Computed values

PBEsol run on CoAl (P213), -1% uniaxial strain along [001] finished: average volume per atom = 11.7 Å³ per atom
MEAM (force field) run on FeCoNi (P3m1) finished: average volume per atom = 11.3 Å³ per atom
PBEsol run on TiVSnS6, two-dimensional (2D) nanosheet, -1% biaxial strain in its plane finished: mean nearest-neighbor separation = 2.379 Å, vertical height h between the lowest and highest atoms = 2.976 Å, shortest Ti–X distance (X in the first shell) = 2.388 Å, longest Ti bond length in the first coordination shell = 2.425 Å
PBEsol run on GaAl2PAs2 (P3m1), +1% uniaxial strain along [0001], other dimensions held finished: E_strained − E_unstrained = 0.944 meV/atom, axial stress under uniaxial loading (tensile positive) = 1.472 GPa
PBE+D3(BJ) run on SnPtS4 (P-3m1), +2.25% biaxial strain in the (0001) plane finished: me* = 0.39 m₀
PBE+D3(BJ) run on ordered MoS1.5Se0.5 (P3m1), -3% uniaxial strain along [0001] finished: average volume per atom = 17.4 Å³ per atom
PET-OMat-S (machine-learned potential) run on Ba2FeTaO6 (P4/mmm) finished: GH = 91.53 GPa, Hill-averaged Young's modulus = 226.1 GPa, c11 = 290.5 GPa, c12 = 91.01 GPa, c13 = 86.66 GPa, c33 = 193.9 GPa
GFN1-xTB (tight binding) run on ordered Ge0.125Si0.875 (R3), +2.4% biaxial strain in the (0001) plane (remark: doubtful: the gap is so narrow that the bands may be crossed or inverted) finished: theoretical minimum vertical band gap = 0.113 eV
PET-OMat-S+D3(BJ) (machine-learned potential) run on InGa3Se2S2 (P3m1), +3% biaxial strain in the (0001) plane, other dimensions held finished: E_strained − E_unstrained = 14.72 meV/atom, direction-averaged in-plane stress σip (positive for tension) = 3.038 GPa
PBE run on AlTaO4 (Pbcn), -3% biaxial strain in the (100) plane, other dimensions held finished: theoretical minimum vertical band gap = 3.650 eV
SevenNet-0 (machine-learned potential) run on Si3Sb4 (P63) finished: average volume per atom = 32.6 Å³ per atom
PBEsol run on Zr2HfN3 (P-3m1), on the lattice of Zr2TiN3 finished: DOS near EF (about ±0.2 eV) = 0.280 states/eV per atom, GH = 191.8 GPa, Hill-averaged Young's modulus = 487.2 GPa, c11 = 593.3 GPa, c12 = 199.7 GPa, c13 = 265.4 GPa
r2SCAN run on hexagonal-diamond Ge, +1.5% shear strain between [1-100] and [0001] (remark: without LO-TO splitting) finished: highest Γ-point phonon frequency = 299 1/cm [measured: unstrained Ge (4-layer polytype, P63/mmc): highest zone-centre phonon = 299 cm⁻¹ (powder, Raman)]
PBE run on ZrN (Fm-3m), on the lattice of NbN finished: DOS near EF (about ±0.2 eV) = 0.294 states/eV per atom
PBE run on LiIrAl2 (Fm-3m) finished: formation energy = -0.73 eV per atom
PET-MAD-S 1.6 (machine-learned potential) run on YNbO4 (P2/c), +2.4% biaxial strain in the (001) plane, other dimensions held finished: E_strained − E_unstrained = 14.54 meV/atom, direction-averaged in-plane stress σip (positive for tension) = 7.402 GPa
AM05 run on Bi2Sb2S3Te2Se, sheet finished: me* = 0.16 m₀
PBEsol+SOC run on ordered Ta0.25Nb0.75P (Pmm2), +2.4% biaxial strain in the (010) plane finished: theoretical bandgap energy = 0.00 eV
MACE-MPA-0 (machine-learned potential) run on FeB (Pnma), -1.5% biaxial strain in the (001) plane, other dimensions held finished: E_strained − E_unstrained = 6.845 meV/atom, direction-averaged in-plane stress σip (positive for tension) = -9.676 GPa
PBEsol run on Ba3HfTi2O9 (P4/mmm) finished: lowest optical-branch frequency at the BZ center (negative for an imaginary mode) = -256.8 1/cm, mean high-frequency relative permittivity = 5.986
PBE run on Ti4NiCu3Al4 (Pm), -0.75% biaxial strain in the (001) plane finished: average volume per atom = 14.5 Å³ per atom
PBEsol run on SiO2 (I41/amd) finished: lowest optical-branch frequency at the BZ center (negative for an imaginary mode) = 337.6 1/cm, mean high-frequency relative permittivity = 3.256 [measured: SiO2 (α-quartz, P3121): electronic permittivity = 2.4]
SevenNet-l3i5+D3(BJ) (machine-learned potential) run on ScInGa2O6 (P-3m1) (remark: without LO-TO splitting) finished: highest Γ-point phonon frequency = 644 1/cm
HSE06@PBE run on GaAlO3 (P21), +0.75% uniaxial strain along [100] finished: theoretical minimum vertical band gap = 5.150 eV [measured: GaAlO3 (alloy, R-3c): band gap = 6.45 eV (film, XPS energy-loss onset)]
PBEsol run on ordered Hf0.5Ti0.5N (P-3m1) finished: DOS near EF (about ±0.2 eV) = 0.423 states/eV per atom, average vF = 4.070 10⁵ m/s
Stillinger-Weber (force field) run on Cd2HgZn3Te6 (P3m1) finished: GH = 19.40 GPa, Hill-averaged Young's modulus = 51.33 GPa, c11 = 81.30 GPa, c12 = 37.52 GPa, c13 = 31.50 GPa, c33 = 73.26 GPa
SevenNet-l3i5 (machine-learned potential) run on Hf5AlSiC3 (R3m) finished: formation energy = -0.84 eV per atom
PBE run on AgAu2N (P4/mmm), -1% biaxial strain in the (001) plane finished: average volume per atom = 20.0 Å³ per atom
Vashishta (force field) run on 4H-SiC, +1.5% biaxial strain in the (0001) plane finished: average volume per atom = 10.5 Å³ per atom [measured: unstrained SiC (24-layer polytype, R3m): volume = 10.37 Å³/atom (diffraction)]
PET-OMat-S (machine-learned potential) run on MnCo2 (Fd-3m) finished: formation energy = 0.04 eV per atom
SevenNet-0 (machine-learned potential) run on brookite TiO2, +1% biaxial strain in the (001) plane finished: average volume per atom = 11.2 Å³ per atom [measured: unstrained TiO2 (Pbca): volume = 10.72 Å³/atom (diffraction)]
r²SCAN+rVV10 run on CdI2-type SnSe2 finished: lowest optical-branch frequency at the BZ center (negative for an imaginary mode) = 122.2 1/cm